Calculated properties

r2SCAN predicts that a sheet of Bi₂PbTe₄ has a VBM depth below vacuum of 5.64 eV.
r2SCAN+rVV10+SOC gives the (100) surface of PtRu2GaAl2 [Cmmm] (4.2 Å film) (remark: doubtful: it includes the strain energy of another functional's geometry) an E_surf of 2.53 J/m2.
PET-OMat-S (machine-learned potential) gives the (010) surface of InGaAlAs3 [Imm2] (4.1 Å film) an E_surf of 0.45 J/m2.
WC predicts that NiCuAl2 [P4/mmm] has a density of electronic states g(E) within roughly 0.2 eV on either side of the Fermi level of 0.236 states/eV per atom.
LDA predicts that indium [Fm-3m] has a density of electronic states g(E) within roughly 0.2 eV on either side of the Fermi level of 0.436 states/eV per atom and a mean Fermi velocity ⟨vF⟩ of 14.24 10⁵ m/s.
HSE06@PBE predicts that monoclinic GaAlO₃ (100) (17.7 Å film) has a VBM depth below vacuum of 8.42 eV.
LDA predicts that AlSc₂N₃ (001) [I4/mmm] (13.0 Å film) has a CBM depth below vacuum of 3.44 eV.
r2SCAN+D3(BJ)-ATM gives the (10-10) surface of Cd5MgS5Se [P31m] (18.6 Å film) (remark: doubtful: it includes the strain energy of another functional's geometry) an E_surf of 0.52 J/m2.
PBE predicts that ordered Cd₀.₅Zn₀.₅F₂ (010) [Cmmm] (14.0 Å film) has a calculated Eg^dir of 2.678 eV.
r2SCAN+D3(BJ)-ATM gives a sheet of YLuCl6 [C2] (2 layers) a CBM depth below vacuum of 3.16 eV.
r2SCANh gives ScGaO3 [C2/m] a calculated largest Eg near the Fermi energy of 5.065 eV and a calculated E_LUMO − E_HOMO of 5.065 eV.
PBE predicts that zinc-blende cuprous chloride (110) [F-43m] (9.6 Å film) (remark: doubtful: the cells may differ in a second way, such as a distortion that only some of them made, so their differences needn't come from the stated change) has a CBM depth below vacuum of 4.10 eV.
rVV10 gives a sheet of 3R-molybdenum diselenide (1 layer) a harmonic mean of the directional hole effective masses of 0.669 m₀.
r2SCAN predicts that T′-phase lanthanum cuprate (100) (9.9 Å film) has a density of electronic states g(E) within roughly 0.2 eV on either side of the Fermi level of 0.121 states/eV per atom.
PBE predicts that AgCo₃ [I4/mmm] has an a-axis length of 3.699 Å, a c-axis length of 7.371 Å, a ρ_calc of 9.376 g/cm3, an average nearest-neighbour interatomic distance of 2.611 Å and a smallest interatomic separation of 2.611 Å.
rigid-ion Morse (force field) gives Al₆Ca₃SrO₁₃ [R3m] an incompressibility of 93 GPa.
HSE06@PBE gives B1 potassium iodide (001) (17.5 Å film) a VBM depth below vacuum of 6.36 eV. In the lab, KI (Fm-3m) shows an ionisation energy of 7.3 eV (photoemission threshold).
r2SCAN+D4 predicts that β-silicon nitride [P6₃/m] has a calculated band gap of 4.97 eV. In the lab, Si3N4 (amorphous) shows a band gap of 5.0 eV (stoichiometric).
SCAN gives a sheet of BiSbSe₂Te a CBM depth below vacuum of 4.92 eV.
HSE06@PBE gives the (001) facet of neighborite (sodium magnesium fluoride) (5.3 Å film) a calculated Eg^dir of 7.848 eV.
PBE+D3(BJ) predicts that a sheet of BiTaSe4 [Cm] (2 layers) has a cleavage energy Ecl of 0.44 J/m2.
r2SCAN predicts that disodium tellurite [P-3] has an atomic volume of 15.0 Å^3/atom. Measurements on Na2TeO3 (P21/c) find a volume of 14.67 Å³/atom (diffraction).
r2SCAN gives chalcopyrite copper gallium disulfide (110) (7.5 Å film) an E_surf of 0.55 J/m2.
PBEsol predicts that ordered ZrSi₁.₂₅Ge₀.₇₅ [Cm] has an E_form of -0.73 eV atom⁻¹.